Simulation summary

Within PBEsol, rock-salt ZrN [Fm-3m] (+2% biaxial strain in the (001) plane, other dimensions held) (remark: without LO-TO splitting) is found to have a highest-frequency Γ mode without LO–TO splitting of 495 cm^-1.

wurtzite AlSb [P63mc] was studied in LDA (remark: without LO-TO splitting), where its highest-frequency Γ mode without LO–TO splitting equals 327 cm^-1. In experiments on AlSb (F-43m), the highest zone-centre phonon is 319 cm⁻¹ (infrared reststrahlen reflectivity).

Within PBEsol, MgTa3 [Pm-3n] (remark: without LO-TO splitting) is found to have a highest-frequency Γ mode without LO–TO splitting of 321 cm^-1.

Al3As2P [P3m1] (under 1 GPa) was studied in PBEsol (remark: without LO-TO splitting), where its highest-frequency Γ mode without LO–TO splitting equals 432 cm^-1.

Within Tersoff (force field), ordered Ge0.3Si0.7 [Cm] (remark: without LO-TO splitting) is found to have a highest-frequency Γ mode without LO–TO splitting of 524 cm^-1. In the lab, Ge0.3Si0.7 (alloy, Fd-3m) shows a highest zone-centre phonon of 499 cm⁻¹ (film, Raman).

SiTi [Cmmm] ((001) biaxial strain, ε = -1%) was studied in PBE (remark: without LO-TO splitting), where its highest-frequency Γ mode without LO–TO splitting equals 353 cm^-1.

Ge6SeTe5 [Cm] was studied in PET-OMat-S (machine-learned potential) (remark: without LO-TO splitting), where its highest-frequency Γ mode without LO–TO splitting equals 185 cm^-1.

Within SevenNet-l3i5 (machine-learned potential), Ba2TiPbO6 [Fm-3m] (remark: without LO-TO splitting) is found to have a highest-frequency Γ mode without LO–TO splitting of 687 cm^-1.

CsMo2Se6 [Fd-3m] was studied in SevenNet-0 (machine-learned potential) (remark: without LO-TO splitting), where its highest-frequency Γ mode without LO–TO splitting equals 201 cm^-1.

Within revPBE, CdPbTe2 [R-3m] (remark: without LO-TO splitting) is found to have a highest-frequency Γ mode without LO–TO splitting of 113 cm^-1.

CuO4Sc2 [R3m] was studied in SevenNet-l3i5 (machine-learned potential) (remark: doubtful: it relaxed to a cell whose proportions differ from the given one's by over 8%; without LO-TO splitting), where its highest-frequency Γ mode without LO–TO splitting equals 621 cm^-1.

A sheet of Sb2SeTe2 (+2.25% biaxial strain in its plane) was studied in PBEsol (remark: without LO-TO splitting), where its highest-frequency Γ mode without LO–TO splitting equals 176 cm^-1.